- AlVO₄ (Cmcm): PBEsol (remark: without LO-TO splitting) highest zone-center phonon frequency 976 cm⁻¹
- AgAlTe₂ (P4̄m2): WC hole mass (harmonic mean over directions) 0.195 m_e
- ordered GaP₀.₈Sb₀.₂ (Cm): r2SCAN calculated band gap 1.10 eV
- Rb₄HClBr₂ (P2/m), -3% [001] uniaxial strain, lateral dimensions fixed: r2SCAN (remark: without LO-TO splitting) highest zone-center phonon frequency 498 cm⁻¹
- CsSrScI₆ (P312): LDA (remark: doubtful: it includes the strain energy of another functional's geometry) formation energy -1.77 eV per atom
- alpha-AgGaO2 (R-3m), -3% uniaxial strain along [1-100]: r2SCAN energy relative to the unstrained cell 7.758 meV/atom, uniaxial stress, positive in tension -6.899 GPa
- SrMoO₄ (R3̄m): r2SCAN formation energy -2.37 eV per atom [lab value: SrMoO4 (I41/a): formation enthalpy = -371.3 kcal/mol (298 K)]
- ScSnTe (P4/nmm), +0.5% biaxial strain parallel to (001): LDA density of states within about 0.2 eV of the Fermi level 0.503 states/eV per atom, energy relative to the unstrained cell 0.621 meV/atom, mean in-plane stress, positive in tension 0.839 GPa
- RbTaOI₂Br₂ (C2): PBEsol (remark: doubtful) hole mass (harmonic mean over directions) 0.746 m_e
- In₂B₂AsSb₃ (Pmm2): PET-OMAD-S (machine-learned potential) lowest optical phonon at the zone centre (negative if imaginary) 43.67 cm⁻¹
- B2CS (I-42d): SevenNet-l3i5 (machine-learned potential) bulk modulus 198 GPa
- Cs₂ThAu₂Se₄ (C2/m): PET-MAD-S 1.6 (machine-learned potential) volume 33.4 Å³ per atom
- D022 WNi₃: r2SCAN resistivity times mean free path, ρλ (in the basal plane) 7.580 10⁻¹⁶ Ω m², resistivity times mean free path, ρλ (along c) 25.49 10⁻¹⁶ Ω m²
- NbMo₃CN (Imm2): PBEsol (remark: without LO-TO splitting) highest zone-center phonon frequency 706 cm⁻¹
- CrCdGaF₆ (P312): r2SCAN formation energy -2.52 eV per atom
- SnBi₂Te₄ (R3̄m): r2SCAN+rVV10 formation energy -0.27 eV per atom [lab value: formation enthalpy = -170.5 kJ/mol (298 K, EMF)]
- Cd₃S₂Se (Cmc2₁): MS2 (remark: doubtful: it includes the strain energy of another functional's geometry) formation energy -0.60 eV per atom
- VPdSb (F-43m), at 2.5 GPa: HSE06 density of states within about 0.2 eV of the Fermi level 0.191 states/eV per atom, spin polarisation near the Fermi level 43.10 %, largest spin moment on one atom 2.296 μB
- Cu3Ga (Fm-3m): HSE06 lowest optical phonon at the zone centre (negative if imaginary) 146.9 cm⁻¹
- NaAgZnSnS4 (I-4): HSE06 calculated band gap 2.00 eV
- PbGe₄C (P3m1), fixed SnGe₄C cell: HSEsol calculated band gap 0.00 eV
- LiAlF₄ (Cmmm): HSE06+BSE binding energy of the lowest direct exciton 1.789 eV, energy of the lowest bright exciton 8.817 eV, refractive index at 589 nm with excitons 1.437
- Sc₂Co₃Ir (R3̄m): PBEsol density of states within about 0.2 eV of the Fermi level 1.118 states/eV per atom, shear modulus (Hill average) 85.31 GPa, Young's modulus (Hill average) 223.5 GPa, elastic constant C11 308.3 GPa, elastic constant C12 132.8 GPa, elastic constant C13 137.5 GPa
- CaAg₃Ga (I4mm), fixed BaAg₃Ga cell: PBEsol (remark: without LO-TO splitting) highest zone-center phonon frequency 165 cm⁻¹
- Cu₂GaGe₃ (P4̄m2): MACE-MPA-0 (machine-learned potential) volume 17.4 Å³ per atom
- Cs₂CaCdBr₆ (Fm3̄m): PBEsol calculated smallest direct gap 2.841 eV
- FePt₂Cd (P4/mmm): r2SCAN density 14.88 g/cm³, mean distance to the nearest neighbour 2.693 Å, lattice constant a 2.899 Å, lattice constant c 7.416 Å, mean distance from the Cd site to its 12 nearest neighbours 2.908 Å
- MgTiIrGa (F-43m): HSE06 calculated band gap 1.65 eV
- Na₂CdSnSe₃S (P1): PBEsol formation energy -0.72 eV per atom
- Ba₃CaFeRuO₉ (P3m1): HSE06 calculated band gap 1.63 eV
- Y2S (P4/nmm), on the lattice of Sc2S: LDA calculated band gap 0.00 eV
- LuCuSi (P63mc), +1% biaxial strain in the (0001) plane: r2SCAN+SOC volume 17.1 Å³ per atom [lab value: unstrained LuCuSi (P63/mmc): volume = 17.33 Å³/atom (diffraction)]